Simulation summary

With r²SCAN, we obtain for ZrAg5Sb (space group P4/mmm) a density of 8.641 g/cm3, an average distance from each atom to its closest neighbor of 2.915 Å, a unit-cell parameter a of 4.223 Å, a unit-cell parameter c of 8.107 Å and a mean first-shell distance ⟨R⟩ for the Ag site of 2.959 Å.
With r²SCAN, we obtain for CaMgSe2 (space group R3m) a density of 3.947 g/cm3, an average distance from each atom to its closest neighbor of 2.807 Å, a unit-cell parameter a of 3.968 Å, a unit-cell parameter c of 20.58 Å and a minimum pair distance r_min around Mg sites of 2.746 Å.
Calculations on TiPt3S6Te2 (space group P3m1) with r²SCAN+D3(BJ) yield a density of 7.327 g/cm3, an average distance from each atom to its closest neighbor of 2.482 Å, a unit-cell parameter a of 3.456 Å, a unit-cell parameter c of 23.68 Å and an avg. NN distance at the Pt site (6 neighbors) of 2.530 Å.
Calculations on ordered CsSr0.5Ca0.5Br3 (space group Fm-3m) with HSE yield a density of 3.593 g/cm3, an average distance from each atom to its closest neighbor of 3.137 Å, a unit-cell parameter a of 11.73 Å and an avg. NN distance at the Ca site (6 neighbors) of 2.869 Å.
Calculations on Li3AlGa2O6 (space group C2/m) with GGA-PBEsol yield a density of 4.567 g/cm3, an average distance from each atom to its closest neighbor of 1.984 Å, a unit-cell parameter a of 4.984 Å, a unit cell dimension b of 8.632 Å, a unit-cell parameter c of 5.068 Å and a conventional unit cell angle β of 109.2 degrees.
Calculations on Sb2AsSe (space group C2/m) with GGA-PBEsol yield a density of 6.695 g/cm3, an average distance from each atom to its closest neighbor of 2.892 Å and an avg. distance from Sb to its 6 NNs of 2.917 Å.
With r²SCAN, we obtain for Cs3F2Br (space group P-3m1) a density of 4.344 g/cm3, an average distance from each atom to its closest neighbor of 3.138 Å, a unit-cell parameter a of 4.491 Å, a unit-cell parameter c of 11.31 Å and an avg. NN distance at the Br site (6 neighbors) of 3.545 Å.
Calculations on Sc4P3N (space group Pm-3m) with r²SCAN yield a density of 3.484 g/cm3, an average distance from each atom to its closest neighbor of 2.576 Å, a unit-cell parameter a of 5.151 Å, an avg. distance from N to its 6 NNs of 2.576 Å and an avg. distance from P to its 6 NNs of 2.576 Å.
With r²SCAN, we obtain for Ta3Ga (space group Pmmn) a density of 14.78 g/cm3, an average distance from each atom to its closest neighbor of 2.721 Å, a unit-cell parameter a of 4.683 Å, a unit cell dimension b of 5.525 Å, a unit-cell parameter c of 5.322 Å and an avg. NN distance at the Ta site (12 neighbors) of 2.914 Å.
With r²SCAN, we obtain for Hf2N2Se (space group Immm) a density of 8.816 g/cm3, an average distance from each atom to its closest neighbor of 2.255 Å, a unit-cell parameter a of 3.573 Å, a unit cell dimension b of 4.117 Å, a unit-cell parameter c of 11.88 Å and a minimum pair distance r_min around Hf sites of 2.128 Å.
With r²SCAN, we obtain for ordered Cs0.5Li0.5H (space group R3m) a density of 3.077 g/cm3, an average distance from each atom to its closest neighbor of 2.556 Å, a unit-cell parameter a of 3.657 Å, a unit-cell parameter c of 19.83 Å and an avg. NN distance at the Li site (6 neighbors) of 2.422 Å.
With r²SCAN, we obtain for anti-K2NiF4-type Ca4Bi2O a density of 5.309 g/cm3, an average distance from each atom to its closest neighbor of 2.714 Å, a unit-cell parameter a of 4.744 Å, a unit-cell parameter c of 16.52 Å and an avg. NN distance at the Bi site (9 neighbors) of 3.335 Å. Measurements on it find a = 4.719 Å.
With r²SCAN+D3(BJ), we obtain for Hf2ThO3I6 (space group Cm) a density of 7.557 g/cm3, an average distance from each atom to its closest neighbor of 2.607 Å, a unit-cell parameter a of 6.592 Å, a unit cell dimension b of 11.42 Å, a unit-cell parameter c of 8.453 Å and a conventional unit cell angle β of 105.1 degrees.
With r²SCAN, we obtain for TiRh2Al3 (space group Pm) a density of 6.357 g/cm3, an average distance from each atom to its closest neighbor of 2.551 Å, a unit-cell parameter a of 4.404 Å, a unit cell dimension b of 3.014 Å, a unit-cell parameter c of 6.853 Å and a conventional unit cell angle β of 106.1 degrees.
With r²SCAN+D3(BJ), we obtain for WZrS2Se2 (space group P3m1) a density of 6.438 g/cm3, an average distance from each atom to its closest neighbor of 2.530 Å, a unit-cell parameter a of 3.419 Å, a unit-cell parameter c of 12.67 Å and an avg. NN distance at the Zr site (6 neighbors) of 2.590 Å.
With r²SCAN, we obtain for Zn3Al2O6 (space group R3m) a density of 5.003 g/cm3, an average distance from each atom to its closest neighbor of 1.920 Å, a unit-cell parameter a of 3.100 Å, a unit-cell parameter c of 41.40 Å and a mean first-shell distance ⟨R⟩ for the Al site of 1.932 Å.